Calculated properties

| formula | space group | case | method | remark | result | measured |
|---|---|---|---|---|---|---|
| TiGeSi₂O₈ | No. 71 | biaxial ε∥ = +1.6%, (001) plane | optB88-vdW | - | volume 9.4 Å³/atom | - |
| YAu2Ge2 | I4/mmm | at 6 GPa | r2SCAN | - | lattice constant a 4.243 Å; lattice constant c 10.43 Å; density 11.10 g/cm³; mean distance to the nearest neighbour 2.606 Å; shortest distance from Ge to its first shell of neighbours 2.343 Å; longest distance from Ge to its first shell of neighbours 2.563 Å | - |
| ZrTa₂C | No. 194 | - | PET-OMat-S (machine-learned potential) | - | lowest optical phonon at the zone centre (negative if imaginary) 20.40 cm⁻¹ | - |
| half-Heusler LiCdP | No. 216 | - | LDA | - | volume 17.7 Å³/atom | - |
| MoNiAl₂ | No. 225 | - | PBEsol | - | lattice constant a 5.974 Å; density 6.499 g/cm³; mean distance to the nearest neighbour 2.587 Å; shortest distance from Mo to its first shell of neighbours 2.587 Å; longest distance from Mo to its first shell of neighbours 2.587 Å | - |
| Mo2TiSi3 | Amm2 | - | MS1 | - | density of states within about 0.2 eV of the Fermi level 0.140 states/eV per atom | - |
| Pb₃SnS₂Se₂ | No. 65 | P = 6 GPa | PBEsol | - | lowest optical phonon at the zone centre (negative if imaginary) 31.04 cm⁻¹ | - |
| Ti2MoCu | P4/mmm | - | WC | - | density of states within about 0.2 eV of the Fermi level 0.996 states/eV per atom; mean Fermi velocity 3.094 10⁵ m/s | - |
| molybdenum monocarbide | No. 63 | P = 8 GPa | r2SCAN | without LO-TO splitting | highest zone-center phonon 555 cm-1 | - |
| Zn₅S₃SeTe | No. 160 | biaxial ε∥ = -1.5%, (10-10) plane | PET-OMat-S (machine-learned potential) | - | lowest optical phonon at the zone centre (negative if imaginary) 32.64 cm⁻¹ | - |
| wurtzite cadmium sulfide | - | +2% [0001] uniaxial strain | B3PW91 | - | theoretical band gap 2.44 eV | unstrained CdS (P63mc): band gap = 2.42 eV |
| tetragonal barium peroxide | No. 139 | -1% [100] uniaxial strain | r2SCAN | without LO-TO splitting | highest zone-center phonon 910 cm-1 | unstrained BaO2 (I4/mmm): highest zone-centre phonon = 843 cm⁻¹ (powder, Raman) |
| cubic mercury telluride | No. 216 | biaxial ε∥ = +1.5%, (110) plane | PBEsol | - | volume 35.1 Å³/atom | unstrained HgTe (F-43m): volume = 33.50 Å³/atom (diffraction) |
| Na3WO3F3 | R3 | -1.2% uniaxial strain along [0001] | r2SCAN | - | static dielectric constant 6.0 | - |
| Zr5Hg | P4/mmm | on the lattice of Zr5Zn | r2SCAN+SOC | - | density of states within about 0.2 eV of the Fermi level 1.233 states/eV per atom | - |
| Pd₄SnBi | No. 216 | in the unit cell of Ag₄SnBi | HSE06 | - | density of states within about 0.2 eV of the Fermi level 0.930 states/eV per atom | - |
| RuPtGaAl | No. 216 | - | vdW-DF | without LO-TO splitting | highest zone-center phonon 266 cm-1 | - |
| pyrite-type magnesium peroxide | - | ε_biax = -4.5% in the (001) plane, all other strains zero | optB88-vdW | without LO-TO splitting | highest zone-center phonon 903 cm-1 | - |
| La₂CP₃ | No. 44 | in the unit cell of La₂B₃C | AM05 | - | density of states within about 0.2 eV of the Fermi level 0.407 states/eV per atom | - |
| Nb₃Co | No. 225 | - | HSE06 | - | bulk modulus 195 GPa | - |
| BaAg2TiF8 | P2/m | at 4 GPa | HISS | - | theoretical smallest direct gap 4.329 eV | - |
| ordered Mg₀.₂₅Zn₀.₇₅F₂ | No. 71 | - | HSE06+BSE | - | binding energy of the lowest direct exciton 1.404 eV; refractive index at 589 nm with excitons 1.550 | - |
| Ba₂SrO₃ | No. 71 | -3% [010] uniaxial strain | rigid-ion Morse (force field) | - | energy relative to the unstrained cell 8.543 meV/atom; uniaxial stress, positive in tension -4.956 GPa | - |
| ordered Cd₀.₁₂₅Zn₀.₈₇₅Te | No. 156 | - | PET-MAD-S 1.6+D3(BJ) (machine-learned potential) | - | shear modulus (Hill average) 21.92 GPa; Young's modulus (Hill average) 57.04 GPa; elastic constant C11 79.12 GPa; elastic constant C12 34.38 GPa; elastic constant C13 27.21 GPa; elastic constant C33 94.83 GPa | - |
| Ti₂HgCl₄ | No. 12 | P = 2 GPa | HSE12s | - | theoretical band gap 0.27 eV | - |
| Ca₂AlBiO₆ | No. 146 | - | MACE-MPA-0 (machine-learned potential) | - | formation energy -2.43 eV/atom | - |
| CrFeCoPb | No. 216 | - | PBEsol | - | formation energy 0.49 eV/atom | - |
| chlorine | No. 14 | P = 4.5 GPa | BEEF-vdW | without LO-TO splitting | highest zone-center phonon 458 cm-1 | Cl (Cmce) at ambient pressure: highest zone-centre phonon = 540 cm⁻¹ (15 K, Raman spectroscopy) |
| Cd₅S₂SeTe₂ | No. 12 | - | MACE-MPA-0 (machine-learned potential) | - | volume 24.9 Å³/atom | - |
| Mo₃In | No. 65 | - | HSEsol+SOC | - | theoretical band gap 0.00 eV | - |
| calcium nitride | No. 164 | ε_biax = +2.4% in the (10-10) plane, all other strains zero | PBEsol | - | theoretical smallest direct gap 1.780 eV | unstrained Ca3N2 (α, anti-bixbyite, Ia-3): band gap = 1.55 eV |
| PbIn₂S₂Te₂ | No. 160 | - | vdW-DF3-opt2 | - | formation energy -0.41 eV/atom | - |